Compound; Symmetry; Case; Method; Remark; Highest optical phonon frequency at Γ [cm^-1]; measured
cubic ZrPtRuZn; F-43m, #216; -; DFT-HSE06; without LO-TO splitting; 215; -
monoclinic AsSeF; P21/m, #11; -; rVV10; without LO-TO splitting; 502; -
tetragonal PtCoSi; P4/nmm, #129; -; MACE-MPA-0 (machine-learned potential); without LO-TO splitting; 388; -
tetragonal LaRhP; I41md, #109; uniaxial strain ε = -1.6% along [110]; DFT-r2SCAN; without LO-TO splitting; 319; -
Cd2ZnO3; Cc; at 10 GPa; DFT-r2SCAN; without LO-TO splitting; 506; -
tetragonal SnNI; P4/nmm, #129; -; vdW-DF2; without LO-TO splitting; 521; -
orthorhombic Ga2Al2As3Sb; Cmm2, #35; -; GFN1-xTB (tight binding); without LO-TO splitting; 335; -
tetragonal ZnSnBi2; I-42d, #122; uniaxial strain ε = +1.5% along [001]; DFT-r2SCAN; without LO-TO splitting; 169; -
Ba2Ca2SiGeO8; Pm; -; MACE-MPA-0 (machine-learned potential); without LO-TO splitting; 869; -
tetragonal CaPdPtGe2; I-4m2, #119; -; DFT-PBEsol; without LO-TO splitting; 238; -
trigonal Sc2HfIr2; P-3m1, #164; -; MACE-MPA-0 (machine-learned potential); without LO-TO splitting; 235; -
CIN; R3m; at 1 GPa; vdW-DF2; without LO-TO splitting; 2171; CIN (R3m) at ambient pressure: highest zone-centre phonon 2172 cm⁻¹ (78 K, Raman)
cubic Zn2Ge; Fm-3m, #225; -; DFT-HSE06; without LO-TO splitting; 157; -
ZnO; -; uniaxial ε_[1-100] = +1%, ε_⊥ = 0; rigid-ion Morse (force field); without LO-TO splitting; 648; ZnO (P63mc): highest zone-centre phonon 552 cm⁻¹ (the silent B1 mode, at 10 K, by inelastic neutron scattering, on a single crystal)
monoclinic In2Te5; C2/m, #12; uniaxial strain ε = +1.5% along [010]; r²SCAN+D3(BJ); without LO-TO splitting; 202; -
tetragonal LaRh2B2O; I4/mmm, #139; +1.5% [110]/[001] shear strain; DFT-HSE06; without LO-TO splitting; 636; -
monoclinic HfTi2GeO8; P2/m, #10; -; DFT-PBEsol; without LO-TO splitting; 805; -
rhombohedral VB3; R-3m, #166; using the WB3 cell parameters; DFT-r2SCAN; without LO-TO splitting; 905; -
monoclinic In2S2BrI; Cm, #8; -; rVV10; without LO-TO splitting; 288; -
Mg2Zr3O8; C2/m; -; SevenNet-0 (machine-learned potential); without LO-TO splitting; 632; -
rhombohedral Cd4SSeTe2; R3m, #160; +1% biaxial strain parallel to (0001), zero out-of-plane strain; Stillinger-Weber (force field); without LO-TO splitting; 337; -
monoclinic SrYScTe4; P2/m, #10; -; DFT-PBEsol; without LO-TO splitting; 223; -
cubic HfNiCuIn; F-43m, #216; -; DFT-r2SCAN; without LO-TO splitting; 182; -
orthorhombic Hg3Ag; Cmmm, #65; -; DFT-r2SCAN; without LO-TO splitting; 122; -